1. NiPt5 (space group Cmmm), (110) surface: r2SCAN meta-GGA workfunction 5.12 eV
2. YFe$_{2}$ (space group P6$_{3}$/mmc): r2SCAN meta-GGA average formation energy E$_{f}$ for a vacancy set 1.61 eV
3. Mg$_{27}$TeSe$_{26}$ (space group Fm$\bar{3}$m), (100) facet: r2SCAN meta-GGA specific surface energy 0.38 J/m^2
4. epsilon-silver vanadium oxide: r2SCAN meta-GGA ε$_{∞}$ (r2SCAN) 6.47
5. PmIr2P2 (space group P4/nmm): RPBE (remark: −0.35 eV and −0.27 eV on other faces) hydrogen adsorption energy minus nitrogen adsorption energy calculated with the RPBE functional -0.821 eV
6. HgCdTeS (space group R3m): r2SCAN+rVV10 G-modulus 13 GPa, Young's modulus 37 GPa
7. Sb3O2F5 (space group P2/c): r2SCAN+rVV10 energy of the self-trapped hole level above the valence band maximum 2.53 eV, STH binding energy 1.04 eV
8. NaNpO4 (space group Cmmm): r2SCAN meta-GGA Wulff shape elongation 1.14, equilibrium crystal shape (ECS) flatness 1.98, largest {hkl} Wulff area fraction 47 %, weighted surface energy of the Wulff shape 0.356 J/m^2, energy of formation for a particle 5 nanometres in size -2.493 eV/atom, sphericity (Wulff construction) 0.83
9. MgPd$_{14}$In (space group P4/mmm): r2SCAN meta-GGA total magnetic moment per atom 0.00 Bohr magnetons per atom
10. AlGe (space group Pnnm): r2SCAN meta-GGA formation energy 0.04 eV/atom
11. BeSnP2 (space group I-42d): DD-RSH-CAM with spin-orbit coupling calculated band gap E$_{g}$ 1.66 eV
12. CdAs$_{2}$ (cadmium diarsenide) (space group I4$_{1}$22), temperature: 300: Boltzmann equation in r2SCAN+rVV10 directionally averaged lattice thermal conductivity κ$_{L}$ at room temperature from the r2SCAN phonon BTE 3.65 W/m·K, 300 K lattice thermal conductivity (LTC) in the lowest-κ direction from r2SCAN Boltzmann transport calculations 2.72 W/m·K, lattice thermal conductivity anisotropy ratio κ$_{max}$/κ$_{min}$ at room temperature (BTE, r2SCAN) 2.02, mean phonon Γ/ω at room temperature (r2SCAN BTE) 1.80 %, coherence fraction κ$_{C}$/(κ$_{P}$ + κ$_{C}$) at room temperature from r2SCAN BTE calculations 3.00 %
13. Rb$_{2}$Hg$_{3}$Te$_{4}$ (space group Pbcn): r2SCAN+rVV10 K$_{0}$ 20 GPa
14. BaW$_{31}$ (space group Fm$\bar{3}$m): DFT (PBEsol) total magnetic moment per atom 0.00 Bohr magnetons per atom
15. Zn$_{4}$InGaO$_{7}$ (space group P6$_{3}$/mmc): HSE06 hybrid DFT calculated direct band gap 2.79 eV
16. BiScS$_{3}$ (space group P2$_{1}$/m): r2SCAN+rVV10 G-modulus 20 GPa, Young's modulus 51 GPa
17. RaSrV₄N₈ (space group P3̄1m): r2SCAN meta-GGA G-modulus 47 GPa, Young's modulus 121 GPa
18. As$_{2}$Te$_{2}$Se (space group C2/m): r2SCAN+D4 K$_{0}$ 23 GPa
19. ordered Hg$_{0.5}$Cd$_{0.5}$Te$_{0.5}$Se$_{0.5}$ (space group R3m): r2SCANh total magnetic moment per atom 0.00 Bohr magnetons per atom
20. VSi2 (space group Cmcm): r2SCAN meta-GGA largest atomic magnetic moment 0.73 μ_B, magnetization 0.00 T, spin polarization ratio at the Fermi energy (absolute value) 0.00 %, energy by which FM order is favored over the best competing order -19 meV per magnetic atom
21. Pd2Zn (space group Pnma): r2SCAN meta-GGA V/N 14.3 Å³/atom
22. CaRh$_{6}$GeP$_{3}$ (space group P$\bar{6}$m2): r2SCAN meta-GGA K$_{0}$ 204 GPa
23. Ba$_{8}$Sr$_{7}$MoO$_{4}$(O$_{2}$)$_{14}$ (space group P1), (111) facet: r2SCAN meta-GGA (remark: may be polar) specific surface energy 0.56 J/m^2
24. NbWSeS$_{3}$ (space group Pm): r2SCAN+D4 K$_{0}$ 51 GPa
25. Nb$_{4}$VSe$_{8}$ (space group P6$_{3}$/mmc): r2SCAN meta-GGA (remark: the magnetic order is undecided) largest atomic magnetic moment 1.92 μ_B, magnetization 0.00 T, spin polarization ratio at the Fermi energy (absolute value) 0.00 %, energy by which FM order is favored over the best competing order -3 meV per magnetic atom
26. rock-salt LaTe (space group Fm-3m): r2SCAN meta-GGA density 6.46 g/cm³, crystal binding energy relative to isolated atoms 4.94 eV/atom, total DOS at the Fermi energy 0.714 per eV per atom [experiment: density = 6.68 g/cm³ (cubic, theoretical density)]
27. ordered MgTe$_{0.25}$Se$_{0.5}$S$_{0.25}$ (space group Pmn2$_{1}$), ion: Mn2+, site: Mg: a hybrid's calculation of manganese's light (HSE06 ΔSCF on r2SCAN+U's structure, scaled to measurement) Mn²⁺ emission energy 2.163 eV
28. Sr$_{2}$SnO$_{4}$ (strontium orthostannate) (space group Cmce): HSE06 hybrid DFT calculated direct band gap 4.72 eV, calculated energy gap including spin-orbit interaction 4.61 eV [experiment: optical gap = 4.6 eV (roughly, at an unstated temperature, by optical absorption)]
29. CaZn$_{5}$ (space group P6/mmm): r2SCAN meta-GGA K$_{0}$ 73 GPa
30. Fe$_{5}$Zn$_{3}$ (space group Cmmm): r2SCAN meta-GGA density 7.99 g/cm³, E$_{hull}$ (compound itself excluded from the hull) 21 meV atom⁻¹, crystal binding energy relative to isolated atoms 3.46 eV/atom, total DOS at the Fermi energy 0.49 per eV per atom
31. monoclinic RbTaO3 (space group C2/m): r2SCAN+rVV10 density 6.34 g/cm³, E$_{hull}$ (compound itself excluded from the hull) 9 meV atom⁻¹, crystal binding energy relative to isolated atoms 6.40 eV/atom
32. BiSb$_{3}$Te$_{6}$ (space group R3m): r2SCAN+D4 total magnetic moment per atom 0.00 Bohr magnetons per atom